Computed values

PBEsol predicts that eta-MgZn2 [P63/mmc] (remark: doubtful) has a mean density of states in a window of roughly ±0.4 eV centred on EF of 0.278 states/eV per atom.
PBE0 predicts that gold(I) iodide [#138] (+4.5% biaxial strain in the (001) plane, other dimensions held) has a theoretical lowest direct band-gap energy E_dir of 3.350 eV.
PBE predicts that a freestanding sheet of zirconium ditelluride has a mean density of states in a window of roughly ±0.2 eV centred on EF of 0.299 states/eV per atom and an average in-plane Young's modulus of the sheet of 39.92 N/m.
PBEsol gives La₂PdCuSb₄ [#115] (+3% shear strain between [110] and [001]) a mean density of states in a window of roughly ±0.2 eV centred on EF of 0.438 states/eV per atom, an E_strained − E_unstrained of 2.056 meV per atom and a shearing stress (τ) of 0.912 GPa.
PBEsol predicts that VHf2S3Se3 [P3m1] (remark: doubtful) has a mean density of states in a window of roughly ±0.2 eV centred on EF of 0.228 states/eV per atom and a spin polarization P close to the Fermi level of 60.99 %.
LDA gives tungsten trisulfide [#130] a formation energy of -0.4 eV atom⁻¹.
PBE+D3(BJ) predicts that cubic LaAlO3 [Pm-3m] has a cell volume per atom of 11 Å^3/atom. When LaAlO3 (Pm-3m) is measured, the volume is 11.11 Å³/atom (diffraction).
LDA predicts that Zn₂Sb [#129] (on the lattice of Cu2Sb) has a mean density of states in a window of roughly ±0.2 eV centred on EF of 0.326 states/eV per atom.